Compound	Symmetry	System	Functional	Remark	Result	measured
rock-salt silver chloride	Fm3̄m, cubic	-	PBE+D3(BJ)	without LO-TO splitting	highest zone-center phonon frequency 117 cm-1	highest zone-centre phonon = 105 cm⁻¹ (290 K, far-infrared reflection)
GaAlS3	C2/m	-	MACE-MPA-0+D3(BJ) (machine-learned potential)	-	formation energy -0.97 eV/atom	-
cubic CsPbF3	Pm-3m	+1.5% biaxial strain in the (001) plane	PBE	doubtful; without LO-TO splitting	highest zone-center phonon frequency 161 cm-1	-
BeMnN₂	P6₃/mmc, hexagonal	-	PBEsol	-	volume 7.0 Å³/atom	-
Y₂Sc₃GaN₆	C2/m, monoclinic	-	PET-OMAD-S+D3(BJ) (machine-learned potential)	-	bulk modulus 192 GPa	-
Cr (chromium)	I4̄3m, cubic	-	LDA	-	net magnetic moment 0.00 μB/atom	-
Sn2SbVO6	Amm2	-	LDA+U	-	hole mass (harmonic mean over directions) 1.438 m_e	-
In₄B₄As₃Sb₅	Pmm2, orthorhombic	-	PET-OMat-S (machine-learned potential)	-	bulk modulus 59 GPa	-
Ga₄P₂AsSb	R3m, rhombohedral	-	r2SCAN+SOC	-	elastic constant C44 40.99 GPa; Poisson's ratio (Hill average) 0.237; Vickers hardness (empirical estimate) 6.883 GPa; longitudinal speed of sound in a polycrystal 5.208 km/s; transverse speed of sound in a polycrystal 3.059 km/s; elastic Debye temperature 355.5 K	-
CuAu-ordered InGaP₂	-	-	PBEsol	-	volume 22.6 Å³/atom	-
LaPbAlNbO₆	F4̄3m, cubic	+2% (111) biaxial strain	r²SCAN	-	lattice constant a 7.896 Å; density 7.592 g/cm³; mean distance to the nearest neighbour 2.075 Å; shortest distance from Nb to its first shell of neighbours 2.025 Å; longest distance from Nb to its first shell of neighbours 2.045 Å; strain normal to the (111) plane -2.259 %	-
TaP (tantalum phosphide)	P6̄m2, hexagonal	at the lattice parameters of MoP	MACE-MPA-0 (machine-learned potential)	without LO-TO splitting	highest zone-center phonon frequency 338 cm-1	unstrained TaP (I41md): highest zone-centre phonon = 411 cm⁻¹ (single crystal, Raman at room temperature)
Na2Mn2AsSb	P4mm	+2.4% uniaxial strain along [110]	TPSS	-	net magnetic moment 0.00 μB/atom	-
Li₄In₃FeO₈	C2/m, monoclinic	-	PBE+U	-	largest spin moment on one atom 4.290 μB	-
Al₂NAs	Pmn2₁, orthorhombic	uniaxially strained by +1% along [100]	PBE	-	density of states within about 0.2 eV of the Fermi level 0.075 states/eV per atom	-
HfPtS₄	P3m1, trigonal	-	PET-OMat-S+D3(BJ) (machine-learned potential)	-	bulk modulus 45 GPa	-
VFeCoGe	F4̄3m, cubic	-	optB86b-vdW	-	calculated band gap 0.00 eV	-
CuGa₅S₈	P4̄2m, tetragonal	-	PBE+D3(BJ)	-	mean electron effective mass 0.20 m_e	-
beta-quartz germanium dioxide	-	under 4 GPa pressure	PBEsol	-	calculated band gap 3.55 eV	GeO2 (rutile, P42/mnm) at ambient pressure: band gap = 4.68 eV
InGaSSe	-	sheet, -1% uniaxial strain along a shortest lattice vector	PBE	-	calculated band gap 1.30 eV	-
Pd₉Al₂Ge	P3̄m1, trigonal	-	PBEsol	-	density 10.47 g/cm³; mean distance to the nearest neighbour 2.701 Å; lattice constant a 5.454 Å; lattice constant c 6.674 Å; mean distance from the Pd site to its 12 nearest neighbours 2.726 Å	-
ScInN2	R-3m	+1.5% uniaxial strain along [1-100]	HSE06+D3(BJ)	doubtful: it includes the strain energy of another functional's geometry	energy relative to the unstrained cell 10.43 meV/atom	-
TiAl2NbCo8	P3m1	-	PBEsol	-	density of states within about 0.4 eV of the Fermi level 1.179 states/eV per atom; spin polarisation near the Fermi level -20.30 %; largest spin moment on one atom 0.707 μB	-
GeBiInTe₄	I4̄m2, tetragonal	-	PBE	-	volume 32.9 Å³/atom	-